Simulation summary

rVV10 run on BiTaS2Se2 (Cm) (remark: doubtful: it includes the strain energy of another functional's geometry) finished: ΔEf = -0.5 eV/atom
DFT-PBEsol run on ordered MoTe0.25Se0.25S1.5, freestanding sheet finished: ΔEf = -0.8 eV/atom
DFT-PBEsol run on ordered Hf0.25Zr0.75PtGe (P-43m) finished: ΔEf = -1.0 eV/atom
PET-OMAD-S (machine-learned potential) run on ScVB2 (Pmn2_1) finished: ΔEf = -0.6 eV/atom
DFT (LDA) run on Hf2TiVO8 (C222) (remark: doubtful: it includes the strain energy of another functional's geometry) finished: ΔEf = -3.4 eV/atom
DFT-PBEsol run on Ni5CuAl6 (Cmmm) finished: ΔEf = -0.6 eV/atom
DFT-PBEsol run on orthorhombic CrVO4 (Cmcm) finished: ΔEf = -2.2 eV/atom
DFT (LDA) run on SnSi5 (C2/m) finished: ΔEf = 0.1 eV/atom
DFT-PBE run on SnGeSb2Se5 (Cm) finished: ΔEf = -0.3 eV/atom
DFT-PBEsol run on CsZr2As2 (I4/mmm) finished: ΔEf = -0.7 eV/atom
DFT-PBE run on SrZrAg2Ga2 (Imm2) finished: ΔEf = -0.3 eV/atom
DFT-r2SCAN run on SnGeSi4 (C222_1) finished: ΔEf = 0.1 eV/atom
DFT-r2SCAN run on β-Si3N4 (remark: doubtful: it includes the strain energy of another functional's geometry) finished: ΔEf = -1.3 eV/atom; vs experiment: formation enthalpy = -828 kJ/mol (powder, 298.15 K, fluorine combustion calorimetry)
PBEsol+D3 run on ordered In0.75Ga0.25Se (P2_1/m), freestanding sheet, 1 layer thick (remark: doubtful: it includes the strain energy of another functional's geometry) finished: ΔEf = -0.4 eV/atom
PET-OMat-S (machine-learned potential) run on PtCu2Al2 (C2/m) finished: ΔEf = -0.5 eV/atom
PET-OMat-S+D3(BJ) (machine-learned potential) run on ordered Ga0.75Al0.25P0.5As0.5 (Cm) finished: ΔEf = -0.4 eV/atom